Task: estimate the DFT (PBE) result for a sheet of gallium selenide (under an in-plane biaxial strain of +0.8%).
Answer: electron affinity (EA) 4.12 eV

Q: What does r2SCAN meta-GGA give for Li₂MgZrO₄ (No. 119) (+1.6% [001] uniaxial strain)?
A: The lowest zone-centre optic mode frequency (negative when imaginary) is -108.7 cm⁻¹, the relative permittivity εr (electronic contribution, averaged over directions) is 3.701, the polarization-averaged long-wavelength refractive index is 1.924 and the birefringence Δn (ne − no) is 0.036.

Task: estimate the DFT (PBEsol) result for Heusler LaAg₂In ((110) biaxial strain, ε = +2.25%).
Answer: density of states within about 0.2 eV of the Fermi energy 0.429 states/eV per atom, mean Fermi speed 5.801 10⁵ m/s, strain energy 7.808 meV/atom and mean in-plane stress (negative in compression) 2.278 GPa

Task: estimate the WC result for Ta₂CrC₂ (No. 166).
Answer: computed band gap 0.00 eV

Task: estimate the DFT (PBE) result for WMoSb2 (P-6m2) (+1.6% biaxial strain in the (10-10) plane).
Answer: lattice parameter c 7.371 Å, D_calc 10.70 g/cm³, average nearest-neighbor distance ⟨dNN⟩ 2.754 Å, shortest Sb–X distance (X in the first shell) 2.752 Å, longest Sb bond length in the first coordination shell 2.770 Å and strain component in the direction normal to (101̄0) -1.781 %

Q: What does r2SCAN meta-GGA give for Hg₂Ca₂AsSb (No. 99)?
A: The computed band gap is 0.00 eV.

Q: What does DFT (PBEsol) give for Mg₂YCAs (No. 99) (remark: doubtful: it relaxed to a cell whose proportions differ from the given one's by over 8%)?
A: The enthalpy of formation is -0.49 eV/atom.

As measured, AlP (F-43m) has a band gap of 2.45 eV (300 K, indirect).
Task: estimate the GW (G0W0 from PBE) result for B3 aluminum phosphide.
Answer: computed band gap 2.42 eV

Task: estimate the MACE-MPA-0 (machine-learned potential) result for Al₂AsSb (No. 160) (-1.5% [0001] uniaxial strain).
Answer: strain energy 1.763 meV/atom and uniaxial stress σ (positive in tension) -1.431 GPa

When unstrained TiFeO3 (R-3) is measured, the ordered moment is 4 μB (for Fe, approximate, neutron diffraction).
Q: What does r2SCAN meta-GGA give for ilmenite TiFeO₃ ((0001) biaxial strain, ε = +2.4%)?
A: The highest spin moment of any atom is 3.720 μ_B.

Q: What does DFT (PBE) give for ScYSi₂O₇ (No. 5)?
A: The D_calc is 3.662 g/cm³, the average nearest-neighbor distance ⟨dNN⟩ is 1.739 Å, the unit cell dimension a is 6.748 Å, the b lattice parameter is 8.768 Å, the lattice parameter c is 4.731 Å and the cell angle beta (conventional cell) is 101.9 degrees.

Task: estimate the DFT (PBE) result for La₅Sn₃ (No. 193).
Answer: D_calc 6.316 g/cm³, average nearest-neighbor distance ⟨dNN⟩ 3.310 Å, unit cell dimension a 9.539 Å, lattice parameter c 7.010 Å and mean distance between the tin site and the 11 closest atoms 3.579 Å

Q: What does rev-vdW-DF2 give for Mn₂AsP₂ (No. 194) ((112̄0) biaxial strain, ε = +0.75%)?
A: The unit cell dimension a is 2.989 Å, the lattice parameter c is 16.96 Å, the D_calc is 6.289 g/cm³, the average nearest-neighbor distance ⟨dNN⟩ is 2.301 Å, the shortest As–X distance (X in the first shell) is 2.465 Å and the longest As bond length in the first coordination shell is 2.474 Å.

Task: estimate the MACE-MPA-0 (machine-learned potential) result for HfZrGe₂O₈ (No. 8).
Answer: lowest zone-centre optic mode frequency (negative when imaginary) 82.34 cm⁻¹

Task: estimate the MACE-MPA-0+D3(BJ) (machine-learned potential) result for 2H-gallium antimonide.
Answer: atomic volume 28.6 Å³ per atom

In experiments on unstrained ZnSe (F-43m), the electron mass is 0.14 m_e (298 K).
Q: What does DFT (PBE) give for zinc selenide (+1.2% [110] uniaxial strain)?
A: The electron effective mass is 0.09 m_0.

Task: estimate the BLYP+D3 result for Cd₂ZnTe₃ (No. 8) (-1% [001] uniaxial strain).
Answer: computed band gap 0.61 eV

Task: estimate the DFT-LDA result for ε-dititanium nitride ((001) biaxial strain, ε = +1%).
Answer: density of states within about 0.2 eV of the Fermi energy 0.508 states/eV per atom

Task: estimate the HSE06 hybrid DFT result for Cu₂Sc₃GaO₈ (No. 166) (+3% biaxial (112̄0) strain at constant perpendicular cell length).
Answer: highest spin moment of any atom 0.800 μ_B

Task: estimate the Tersoff (force field) result for zinc-blende GaAs (F-43m) (-2.4% biaxial strain in the (001) plane).
Answer: strain energy 11.58 meV/atom and mean in-plane stress (negative in compression) -3.539 GPa

Q: What does HSE06@PBE give for MgCdZn₂S₄ (No. 38) ((010) biaxial strain, ε = +3.6%)?
A: The computed Eg^dir is 2.589 eV.

Measurements on Sb (R-3m) at ambient pressure find a volume of 30.14 Å³/atom (diffraction).
Task: estimate the DFT (PBEsol) result for gray antimony (Sb) (under 1 GPa).
Answer: atomic volume 29.2 Å³ per atom

Task: estimate the r2SCAN+D3(BJ) result for lithium hydroxide (No. 129) (-0.8% [110] uniaxial strain).
Answer: total (electronic + ionic) dielectric constant 6.5

Q: What does DFT-LDA give for CoNiSi4 (R-3m) (+2% uniaxial strain along [11-20], other dimensions held)?
A: The density of states within about 0.4 eV of the Fermi energy is 0.225 states/eV per atom.

Experiment gives LuTaO4 (P2/c) a volume of 11.92 Å³/atom (diffraction).
Q: What does DFT (PBEsol) give for LuTaO4 (Immm)?
A: The atomic volume is 12.8 Å³ per atom.

Task: estimate the r2SCAN meta-GGA result for Ir₂CoNiSi₄ (No. 6) (remark: doubtful: it includes the strain energy of another functional's geometry).
Answer: enthalpy of formation -0.61 eV/atom

Task: estimate the MACE-MPA-0 (machine-learned potential) result for KYSn₂O₆ (No. 38) (initial space group Amm2).
Answer: enthalpy of formation -2.19 eV/atom

Task: estimate the DFT-LDA result for CaFe₂PAs (No. 107) (-3% [100] uniaxial strain).
Answer: atomic volume 14.3 Å³ per atom

Task: estimate the DFT (PBE) result for NaFeMnO4 (Imma) (+1.5% uniaxial strain along [001]).
Answer: atomic volume 11.4 Å³ per atom

Task: estimate the r2SCAN meta-GGA result for Al₄Se₃S (No. 156).
Answer: electron effective mass 0.49 m_0

Q: What does DFT (PBE) give for SnGeO₄ (No. 65)?
A: The G_VRH is 98.71 GPa and the polycrystalline Young's modulus (Hill) is 252.0 GPa.

Task: estimate the DFT (PBE) result for aluminum nitride (uniaxial ε_[112̄0] = -4.5%, ε⊥ = 0).
Answer: electron effective mass 0.31 m_0